Computed values

Compound, Space group, experiment, Functional, Result
BaY₂NiO₅, Immm, band gap = 2.3 eV (photoemission and inverse photoemission), hybrid DFT (HSE06), calculated least direct gap 3.85 eV
CuCdGaS₃, P-4, -, hybrid DFT (HSE06), calculated least direct gap 1.87 eV; calculated band gap with spin-orbit coupling 1.86 eV
Gd(SO₄)F, P2₁/c, -, hybrid DFT (HSE06), calculated least direct gap 7.42 eV; calculated band gap with spin-orbit coupling 7.23 eV
spinel LiCrGeO₄, Imma, -, r²SCAN+U+rVV10, calculated least direct gap 3.59 eV; calculated band gap with spin-orbit coupling 3.15 eV
β-InSe, P63/mmc, "band gap = 1.34 eV (12 K, photoluminescence), band gap = 1.34 eV (as the energy of the lowest free exciton, at 17 K, by optical absorption, on a single crystal)", DFT (LDA), calculated least direct gap 0.28 eV; calculated band gap with spin-orbit coupling 0.26 eV
monazite-type BiAsO₄, -, -, hybrid DFT (HSE06), calculated least direct gap 4.93 eV; calculated band gap with spin-orbit coupling 4.30 eV
CaGa₂P₂, P6₃/mmc, "density = 3.853 g/cm³ (hexagonal, single crystal, 200 K, X-ray density)", hybrid DFT (HSE06), calculated least direct gap 1.55 eV; calculated band gap with spin-orbit coupling 0.80 eV; density 3.80 g/cm³; energy above competing phases -32 meV/atom
Cs₂Sn₃I₈, C2/m, -, hybrid DFT (HSE06), calculated least direct gap 2.91 eV; calculated band gap with spin-orbit coupling 2.54 eV; density 4.13 g/cm³; energy above competing phases 26 meV/atom
MgZn₄Se₅, I-4, -, hybrid DFT (HSE06), calculated least direct gap 2.71 eV
Y₂OS₂, P2₁/c, -, DFT (r2SCAN), calculated least direct gap 3.06 eV
Ag2CuPS4, Pmn21, -, hybrid DFT (HSE06), calculated least direct gap 2.22 eV; density 4.48 g/cm³; energy above competing phases 20 meV/atom
Sc₂Se₅O₁₃, P-1, -, hybrid DFT (HSE06), calculated least direct gap 4.51 eV; calculated band gap with spin-orbit coupling 4.49 eV